* Co2NiAu6Ga6 (R3): r2SCAN meta-GGA mean density of states in a window of roughly ±0.4 eV centred on E_F 0.569 states/eV per atom, ΔE_mix vs. P3m1 CoAu2Ga2 and P3m1 NiAu2Ga2 29.13 meV per atom
* SrPt2Ge(10-10) slab (P63/mmc, no. 194), 11.3 Å slab: v2-sregTM work function φ 3.91 eV
* CaZrIr4Si4 (P4/mmm, no. 123), point defect Bi_Si (site 2 of 2), 1-in-16 replacement: r2SCAN meta-GGA mean density of states in a window of roughly ±0.4 eV centred on E_F 0.282 states/eV per atom
* CuTa2O6 (Imm2), Nb substituting for Ta, 1 in 8: WC (remark: doubtful: it includes the strain energy of another functional's geometry) energy of substitution 1.13 eV
* BaV2O6 (barium metavanadate) (P21/c, no. 14), (010)-oriented surface, 7.9 Å slab: LDA+U EA 3.81 eV
* Ni6BSi2 (P31m, no. 157), neutral point defect V_Ni (13-fold site), 27-atom host supercell: HSE06 hybrid DFT mean density of states in a window of roughly ±0.4 eV centred on E_F 0.285 states/eV per atom
* LiCu3AgZn4 (Imm2, no. 44): r2SCAN+SOC mean density of states in a window of roughly ±0.4 eV centred on E_F 0.256 states/eV per atom, ΔE_mix vs. I4/mmm LiAg4Zn4 and I4/mmm LiCu4Zn4 19.84 meV per atom
* Ga5N2As3 (C2, no. 5), neutral point defect O_i, 30-atom simulation cell, with respect to the elemental phases: r2SCAN+D3(BJ) formation energy -1.13 eV
* Sc4CS3 (Cmmm, no. 65): r2SCAN meta-GGA mean density of states in a window of roughly ±0.4 eV centred on E_F 0.315 states/eV per atom, polycrystalline shear modulus in the Voigt-Reuss-Hill approximation 82.75 GPa, VRH-averaged elastic modulus E 200.2 GPa, Poisson's ratio ν_H in the Hill approximation 0.210, longitudinal wave velocity of the polycrystalline aggregate 7.891 km s⁻¹, S-wave velocity of the polycrystalline material 4.782 km s⁻¹
* TaVO5 (P4/nmm, no. 129), point defect Ge_V, 1-in-4 replacement: DFT (PBEsol) energy of substitution 4.37 eV
* TaSn2 (I4/mcm), (101) surface, 8.6 Å film: DFT (PBEsol) surface energy per unit area 1.25 J/m2
* AgCdHgAlTe4 (I-4, no. 82): DFT (PBEsol) average volume per atom 32.1 A^3/atom
* BaZrO3 (barium zirconate) (R-3, no. 148): SevenNet-l3i5 (machine-learned potential) average volume per atom 16.9 A^3/atom; vs experimental value: BaZrO3 (Pm-3m): volume 14.73 Å³/atom (diffraction)
* NbVO5 (Pmn21, no. 31), point defect Mo_Nb, dopant: Mo, 25%: HSE06 hybrid DFT calculated largest energy gap near the Fermi level 2.216 eV, calculated HOMO-LUMO gap 2.216 eV, net spin magnetic moment per cell 1 Bohr magnetons
* CdVO3 (P-1, no. 2): r2SCAN+D3(BJ) (remark: doubtful) average volume per atom 13.5 A^3/atom; vs experimental value: CdVO3 (Pnma): volume 13.39 Å³/atom (diffraction)
* aragonite CaCO3 (Pnma): MS-PBEl calculated E_g 4.91 eV